| formula | space group | system | method | remark | result | observed |
|---|---|---|---|---|---|---|
| ferroelectric orthorhombic ZrO2 | - | - | GGA-PBE | - | density 5.874 g/cm³; mean distance to the nearest neighbour 2.077 Å; lattice constant a 5.324 Å; lattice constant b 5.101 Å; lattice constant c 5.130 Å; mean distance from Zr to its 7 nearest neighbours 2.179 Å | a = 5.26, b = 5.068, c = 5.077 Å (diffraction, on the paper's own axes); ZrO2 (phase not stated): density = 5.8 g/cm³ (fused material) |
| GeSb2Te4 | R3m | sheet, 1 layer | HSE06 | - | calculated band gap 0.59 eV | - |
| InGaPSb | Cm | - | PBE+D3 | doubtful: it includes the strain energy of another functional's geometry | energy of formation -0.14 eV/atom | - |
| Mo2SSe2Te | P3m1 | Sb_Se defect (site 1 of 2), 1 in every 8 substituted | PBE+D3(BJ) | - | substitution energy 1.81 eV | - |
| Co-Ag-Al compound CoAgAl2 | P4/mmm | (110) surface, 4.0 Å slab | vdW-DF-C09 | - | net moment 0.05 μB/atom | - |
| chalcopyrite MgGeP2 | - | V_P (q = 0) defect, 32-atom cell, chemical potentials of the pure elements | GGA-PBE | - | defect formation energy 2.08 eV | - |
| HfNbZrTiO8 | I-4 | - | GGA-PBE | doubtful | density of states within about 0.4 eV of the Fermi level 0.347 states/eV per atom; spin polarisation near the Fermi level 29.43 %; largest spin moment on one atom 0.397 μB | - |
| indium aluminum nitride (InAlN2) | R3m | S_N defect (next to 1 Al and 3 In), 1 in every 14 substituted | SevenNet-l3i5 (machine-learned potential) | - | substitution energy 0.65 eV | - |
| hafnium sulfide (HfS3) | P21/m | two-dimensional (2D) nanosheet, thickness of 3 layers | r²SCAN | - | electron affinity 4.75 eV | - |
| La-Cu compound LaCu2 | P6/mmm | (11-20) surface, 8.6 Å slab | GGA-PBEsol | - | mean distance to the nearest neighbour 2.623 Å; distance between the film's outermost nuclei 6.292 Å; shortest distance between two atoms 2.424 Å | - |
| Zn2SiO4 | Pbam | - | MACE-MPA-0 (machine-learned potential) | - | energy of formation -2.00 eV/atom | Zn2SiO4 (R-3): formation enthalpy = -1636.7 kJ/mol, or -2.4233 eV/atom (298 K) |
| NbSiAs | P4/nmm | - | r²SCAN | - | density of states within about 0.2 eV of the Fermi level 0.177 states/eV per atom | - |
| MgZnO2 | P3m1 | (11-20) surface, 9.8 Å film | LDA | - | electron affinity 4.06 eV | - |
| tungsten molybdenum selenide (WMoSe4) | Cm | two-dimensional (2D) nanosheet, 1-layer | optB88-vdW | - | electron affinity 3.94 eV | - |
| calcium tungsten molybdenum oxide (Ca2WMoO8) | C2 | Zn_Ca defect (site 1 of 2), 1 in every 4 substituted | GGA-PBEsol | - | calculated widest gap near the Fermi level 3.066 eV; calculated gap between filled and empty levels 3.066 eV | - |
| (11-20) In3TeSeS surface | P3m1 | 4.1 Å slab | GGA-PBEsol | - | work function 4.67 eV | - |
| SnGeO4 | Cmmm | (010) surface, 9.8 Å film | r²SCAN | - | electron affinity 6.09 eV | - |
| Ru4Te5Se3 | R3 | - | PET-OMat-S (machine-learned potential) | - | bulk modulus 121 GPa | - |
| InAlP2 | P-4m2 | Ge substituting for P, 6.25% Ge | GGA-PBE | - | calculated widest gap near the Fermi level 1.168 eV; calculated gap between filled and empty levels 0.000 eV | Al0.5In0.5P (alloy, F-43m): smallest direct gap = 2.61 eV (film, 6e+17 carriers per cm³, p-type cladding layer in laser structure, photoreflectance) |
| LiSrSbS3 | P21/c | - | GGA-PBE | - | shortest distance between two atoms 2.459 Å | - |
| Ti | P6/mmm | (0001) surface, 9.3 Å film | LDA | - | density of states within about 0.2 eV of the Fermi level 1.115 states/eV per atom | - |
| CdB2ZrO6 | R-3 | Ge_B defect, 1 in every 8 substituted | GGA-PBE | - | lattice constant a 5.025 Å; lattice constant c 15.95 Å; mean distance from the doped site to its 3 nearest neighbours 1.810 Å; change in volume per atom 2.418 % | - |
| hafnium zirconium oxide (HfZrO4) | P21 | (001) surface, 10.5 Å slab | GGA-PBE | doubtful: it includes the strain energy of another functional's geometry | surface energy 2.48 J/m2 | - |
| 2H-WS2 | P63/mmc | Fe_W defect, 1 in every 8 substituted | rVV10 | - | lattice constant a 3.216 Å; lattice constant c 12.40 Å; mean distance from the doped site to its 6 nearest neighbours 2.372 Å; change in volume per atom -0.437 % | - |